{"compound": "GaMo4S8", "space_group": "F-43m", "method": "rev-vdW-DF2", "V/N [Å³ per atom]": 17.8, "experimental value": "volume = 17.77 Å³/atom (diffraction)"}
{"compound": "Ba2SmInTe5", "space_group": "Cmc21", "method": "BLYP", "remark": "4f levels left out", "computed energy band gap [eV]": 0.70}
{"compound": "RbBa2P5O15", "space_group": "Pc", "method": "RPBE", "a-axis lattice constant [Å]": 9.048, "b lattice parameter [Å]": 7.614, "cell length c [Å]": 14.461, "unit cell parameter beta [°]": 128.68}
{"compound": "cesium iodate", "space_group": "R3m", "system": "on the r2SCAN structure", "method": "mBJ", "computed energy band gap [eV]": 4.03, "experimental value": "band gap = 4.2 eV (powder)"}
{"compound": "α-niobium dioxide", "space_group": "I41/a", "method": "PBE0", "modulus of elasticity in shear (isotropic) [GPa]": 101, "isotropic modulus of elasticity E [GPa]": 265, "isotropic Poisson ratio ν": 0.318, "c11 [GPa]": 435, "c12 [GPa]": 104, "c13 [GPa]": 176, "experimental value": "shear modulus = 97.7 GPa (tetragonal, 298 K, Hill average from single-crystal constants, ultrasonic pulse), Poisson's ratio = 0.319 (tetragonal, 296 K, Hill average from single-crystal constants, ultrasonic pulse), C11 = 433 GPa (low-temperature phase (distorted rutile), single crystal, low temperature), C12 = 93 GPa (low-temperature phase (distorted rutile), at low temperature), C13 = 171 GPa (single crystal, 293 K)"}
{"compound": "europium orthovanadate", "space_group": "I41/amd", "method": "r2SCAN+rVV10", "a-axis lattice constant [Å]": 7.216, "cell length c [Å]": 6.349, "experimental value": "a = 7.19, c = 6.33 Å (ZrSiO4 type)"}
{"compound": "GdPt", "space_group": "Pnma", "method": "vdW-DF2", "a-axis lattice constant [Å]": 7.489, "b lattice parameter [Å]": 4.582, "cell length c [Å]": 5.864, "experimental value": "a = 7.164, b = 4.458, c = 5.574 Å (diffraction, on the paper's own axes)"}
{"compound": "NaSc(SeO3)2", "space_group": "Pnma", "system": "on the r2SCAN structure", "method": "HSE06 with spin-orbit coupling", "computed energy band gap [eV]": 5.37, "experimental value": "optical gap = 5.5 eV (298 K, UV-vis diffuse reflectance)"}